Task: estimate the MACE-MPA-0 (machine-learned potential) result for NaBa4Bi3O (space group I4/mcm).
Answer: bulk modulus 24 GPa

Task: estimate the HSE result for ordered PbHf0.5Ti0.5O3 (space group Pmm2).
Answer: calculated smallest direct gap 3.722 eV

Task: estimate the PET-OMat-S (machine-learned potential) result for ordered Ba0.5Ca0.5TiO3 (space group P4/mmm) (biaxially strained by +1.2% in the (110) plane).
Answer: volume 12.6 Å³/atom

Q: What does GGA-PBEsol give for TaIrCoAl (space group P4mm) (remark: without LO-TO splitting)?
A: The top optical phonon is 352 cm-1.

Task: estimate the LDA result for FeGa4 (space group Im-3m) (remark: doubtful).
Answer: volume 16.0 Å³/atom

Q: What does GGA-PBE give for zinc-blende FeN (space group F-43m) (remark: doubtful)?
A: The density of states within about 0.2 eV of the Fermi level is 0.665 states/eV per atom and the mean Fermi velocity is 3.588 10⁵ m/s.

Q: What does vdW-DF give for KSrTiBiO6 (space group F-43m)?
A: The calculated smallest direct gap is 0.517 eV.

Q: What does GGA-PBEsol give for WMoO6 (space group Amm2) (-1% biaxial strain in the (001) plane)?
A: The lowest optical phonon at the zone centre (negative if imaginary) is 76.66 cm⁻¹.

Task: estimate the r²SCAN result for ordered Si3.5Ge0.5C3 (space group Cm).
Answer: shortest distance from Si to its first shell of neighbours 1.846 Å and longest distance from Si to its first shell of neighbours 2.247 Å

Task: estimate the GGA-PBEsol result for BVCSn (space group P3m1).
Answer: density of states within about 0.2 eV of the Fermi level 0.572 states/eV per atom and mean Fermi velocity 2.478 10⁵ m/s

Task: estimate the PET-OMAD-S (machine-learned potential) result for ordered Hf0.25Zr0.5Ti0.25N (space group Cmmm).
Answer: volume 11.1 Å³/atom

Q: What does GFN1-xTB (tight binding) give for cubic BAs (space group F-43m)?
A: The volume is 13.1 Å³/atom.
Experimentally, it has a volume of 13.63 Å³/atom (diffraction).

Task: estimate the MACE-MPA-0 (machine-learned potential) result for GeC (space group P3m1) (-4.5% biaxial strain in the (0001) plane).
Answer: energy relative to the unstrained cell 67.49 meV/atom and mean in-plane stress, positive in tension -20.39 GPa

Task: estimate the PET-OMAD-S (machine-learned potential) result for ZrNb2CN2 (space group P3m1).
Answer: elastic constant C44 171.6 GPa, Poisson's ratio (Hill average) 0.287, longitudinal speed of sound in a polycrystal 7.478 km/s, transverse speed of sound in a polycrystal 4.085 km/s and elastic Debye temperature 607.2 K

Task: estimate the PET-MAD-S 1.6 (machine-learned potential) result for Ti3AlB2 (space group P63/mmc).
Answer: shear modulus (Hill average) 69.51 GPa, Young's modulus (Hill average) 173.9 GPa, elastic constant C11 197.0 GPa, elastic constant C12 77.07 GPa, elastic constant C13 80.26 GPa and elastic constant C33 180.1 GPa

Task: estimate the GGA-PBEsol result for cubic perovskite lead titanate (under 5 GPa pressure).
Answer: calculated band gap 1.56 eV

Task: estimate the GGA-PBE result for HgSO4 (mercuric sulfate) (space group F-43m).
Answer: mean electron mass 0.44 m_e

Q: What does rev-vdW-DF2 give for ordered W0.5Mo0.5S0.5Se1.5 (space group P3m1)?
A: The energy of formation is -0.70 eV/atom.

Q: What does GGA-PBE give for Ti3Mn3Si8 (space group Pmm2)?
A: The calculated gap between filled and empty bands at the mesh's k-points, which can be wider than the band gap (0 if under 0.1 eV) is 0.00 eV.

Q: What does optB86b-vdW give for Zn2HfPbO6 (space group R3) (remark: doubtful)?
A: The hole mass (harmonic mean over directions) is 3.316 m_e.

Task: estimate the GGA-PBE result for H2InFeO4 (space group Pm) (remark: not the ground state; doubtful).
Answer: mean electron mass 3.50 m_e

Task: estimate the LDA result for L21 MnNi2Ge (under 5 GPa pressure).
Answer: density of states within about 0.2 eV of the Fermi level 0.670 states/eV per atom, mean Fermi velocity 3.853 10⁵ m/s, spin polarisation near the Fermi level -25.95 % and largest spin moment on one atom 3.035 μB

Q: What does vdW-DF-cx give for Bi3SbTe6 (space group R3m)?
A: The volume is 34.3 Å³/atom.

Task: estimate the GGA-PBEsol result for AlIn5As6 (space group Cm) (uniaxial strain ∥ [010]: -1%).
Answer: energy relative to the unstrained cell 0.648 meV/atom and uniaxial stress, positive in tension -0.725 GPa

Q: What does AM05 give for fluorite titanium dioxide?
A: The bulk modulus is 267 GPa.
As measured, TiO2 (phase not stated) has a bulk modulus of 214 GPa (adiabatic).

Q: What does rVV10 give for ZnGe2HfO5 (space group P3m1)?
A: The shear modulus (Hill average) is 15.31 GPa, the Young's modulus (Hill average) is 41.79 GPa, the elastic constant C11 is 180.1 GPa, the elastic constant C12 is 100.1 GPa and the elastic constant C13 is 18.87 GPa.

Task: estimate the rigid-ion Morse (force field) result for ordered Sn0.25Si0.75O2 (space group P1) (remark: doubtful: it relaxed to a cell whose proportions differ from the given one's by over 8%).
Answer: volume 20.5 Å³/atom

Task: estimate the r²SCAN result for Pt3P (space group I-4).
Answer: calculated band gap 0.00 eV

Q: What does GGA-PBEsol give for hexagonal ZrP (space group P63/mmc)?
A: The density of states within about 0.2 eV of the Fermi level is 0.276 states/eV per atom.

Task: estimate the MACE-MPA-0 (machine-learned potential) result for NaLaRu2O6 (space group Amm2) (+1% biaxial strain in the (001) plane).
Answer: energy relative to the unstrained cell 1.831 meV/atom and mean in-plane stress, positive in tension 2.437 GPa

Task: estimate the LDA result for TiTaAl2 (space group C2/m) (uniaxial strain ∥ [010]: -0.75%).
Answer: volume 15.6 Å³/atom

Task: estimate the MACE-MPA-0 (machine-learned potential) result for Na3CuI4 (space group P-43m).
Answer: volume 41.0 Å³/atom